First-principles data

Task: estimate the HSE06 result for MgS (P42/mnm).
Answer: volume per atom 23.6 Å³/atom
Experimentally, MgS (Fm-3m) has a volume of 17.61 Å³/atom (diffraction).

Task: estimate the PBEsol result for a W-for-Zr substitution (WZr) (site 1 of 2) in ZrCo3B2 (R-3m) (substitution level 1/6).
Answer: density of states N(E) averaged over approximately EF ± 0.4 eV 0.523 states/eV per atom

Q: What does rMS-RPBEl give for a C-for-O substitution (CO) in α-cristobalite SiO2 (P41212) (x_C = 12.5%)?
A: The net spin magnetisation per cell is 2 μB and the maximum site-projected spin moment is 0.847 μB.

Task: estimate the PBEsol+D3(BJ) result for the neutral Cl self-interstitial (Cl_i) in Na2H4AlO4Cl (P4/nmm) (relative to the pure elements, supercell of 48 atoms) (remark: doubtful: it includes the strain energy of another functional's geometry).
Answer: defect formation energy 1.60 eV

Task: estimate the PET-OMAD-S+D3(BJ) (machine-learned potential) result for In6PAs5 (R3).
Answer: bulk modulus 61 GPa

Task: estimate the PBEsol result for KTiF2Cl2 (P4/mmm).
Answer: density of states N(E) averaged over approximately EF ± 0.4 eV 0.401 states/eV per atom, spin polarisation in the vicinity of the Fermi level 95.25 % and maximum site-projected spin moment 0.745 μB

Q: What does HSE06 give for S substituting for P (site 4 of 4) in In3Al3P4As2 (P3m1) (1 in 12) (remark: doubtful: it includes the strain energy of another functional's geometry)?
A: The ΔE_sub is 0.64 eV.

Task: estimate the LDA result for BaCu3O4 (Pm-3n).
Answer: computed bandgap energy 0.00 eV

Task: estimate the HSE06 result for a Nb-for-Ta substitution (NbTa) in HfTiTa2Ge2 (I4mm) (substitution level 1/10).
Answer: ΔE_sub -0.20 eV

Task: estimate the PBEsol result for a film, in (0001) orientation, of Rh2Co (approx. thickness: 13 Å, orientation: {111} (parent cubic basis), substitution: Ir for outermost Rh).
Answer: mean nearest-neighbour (NN) spacing 2.543 Å, out-of-plane distance between the outermost atoms 10.43 Å and minimum distance d_min from a substitution site to any atom in the rest of the slab 2.673 Å

Task: estimate the PET-OMat-S (machine-learned potential) result for a neutral Nb-on-Al antisite (NbAl) in Hf2NbAl (P4/mmm) (relative to the pure elements, supercell of 32 atoms).
Answer: defect formation energy 1.66 eV

Q: What does r2SCAN give for Al substituting for Sn in Ti2ZnSn (P4/mmm) (1 in 8)?
A: The ΔE_sub is -0.11 eV.